Task: estimate the GAM result for Ni5Cu3 in Cmmm.
Answer: volume 11.5 Å³/atom

Task: estimate the DFT-PBEsol result for YZn3Al2 in Cmmm (on the lattice of YCu3Al2).
Answer: density of states within about 0.2 eV of the Fermi level 0.416 states/eV per atom

Q: What does DFT-PBEsol give for Ag2VPO6 in C2/m (under biaxial strain of +2% in the (100) plane, other dimensions fixed) (remark: doubtful)?
A: The electron effective mass is 4.07 m_e.

Q: What does r2SCAN-L give for A15 Fe in Pm-3n?
A: The volume is 11.8 Å³/atom.
In the lab, Fe (Im-3m) shows a volume of 11.64 Å³/atom (10 K, diffraction).

Task: estimate the DFT-r2SCAN result for Rh2ZnCoBi8 in I4/mmm.
Answer: volume 25.3 Å³/atom

Task: estimate the TASK result for InGa2AlSb4 in I-4.
Answer: electron effective mass 0.06 m_e

Q: What does DD-RSH-CAM give for LaAlWO6 in P312?
A: The theoretical smallest direct gap is 5.738 eV.

Task: estimate the MACE-MPA-0 (machine-learned potential) result for Sc2CoGa in P4/mmm.
Answer: lowest optical phonon at the zone centre (negative if imaginary) 115.8 cm⁻¹

Task: estimate the DFT-HSE06 result for Sc6MgZnO2 in Fm-3m.
Answer: theoretical band gap 0.00 eV

Task: estimate the rigid-ion Morse (force field) result for high-pressure clinoenstatite (MgSiO3) in C2/c (+3.6% [001]/[010] shear strain).
Answer: energy relative to the unstrained cell 3.120 meV/atom and shear stress 2.501 GPa

Task: estimate the HLE16 result for Li9NTe3 in Pm-3m.
Answer: hole mass (harmonic mean over directions) 0.763 m_e and median energy of the optical transitions 6.072 eV

Task: estimate the DFT (LDA) result for Ni2CoGe in F-43m.
Answer: density of states within about 0.2 eV of the Fermi level 1.124 states/eV per atom and mean Fermi velocity 1.940 10⁵ m/s

Q: What does DFT-r2SCAN give for Pb2ZrTiO6 in Fm-3m?
A: The formation energy is -2.64 eV/atom.

Task: estimate the rev-vdW-DF2 result for Zr3SSe5 in Cm.
Answer: volume 24.7 Å³/atom

Task: estimate the DFT-HSE06 result for Sr2CoO3H in Immm.
Answer: magnetic moment 0.05 μB/atom

Task: estimate the DFT-HSE06 result for rutile MoO2 (under biaxial strain of +1.5% in the (110) plane, other dimensions fixed).
Answer: theoretical band gap 0.00 eV

Q: What does SevenNet-l3i5+D3(BJ) (machine-learned potential) give for BeRuSi in I4mm (remark: without LO-TO splitting)?
A: The highest zone-center phonon is 540 cm-1.

Q: What does DFT-r2SCAN give for TiAu2Ga in P4/mmm?
A: The density is 12.56 g/cm³, the mean distance to the nearest neighbour is 2.815 Å, the lattice constant a is 3.065 Å, the lattice constant c is 7.198 Å and the mean distance from the Ga site to its 12 nearest neighbours is 2.897 Å.

Q: What does MACE-MPA-0 (machine-learned potential) give for Ag3Bi2 in C2/m?
A: The volume is 24.2 Å³/atom.

Task: estimate the rev-vdW-DF2+SOC result for ZrCo2In in Fm-3m.
Answer: magnetic moment 0.25 μB/atom

Task: estimate the DFT-r2SCAN result for KCN in R3m (at 10 GPa).
Answer: hole mass (harmonic mean over directions) 3.084 m_e

Task: estimate the DFT-r2SCAN result for CsVS2O8 in C2/m.
Answer: formation energy -1.97 eV/atom

Q: What does DFT-r2SCAN give for WMnFeGa in F-43m?
A: The Poisson's ratio (Hill average) is 0.269, the longitudinal speed of sound in a polycrystal is 6.171 km/s, the transverse speed of sound in a polycrystal is 3.468 km/s and the elastic Debye temperature is 497.0 K.

Q: What does v2-sregTM give for LiS8 in Cm (at a pressure of 4.5 GPa)?
A: The density of states within about 0.2 eV of the Fermi level is 0.197 states/eV per atom.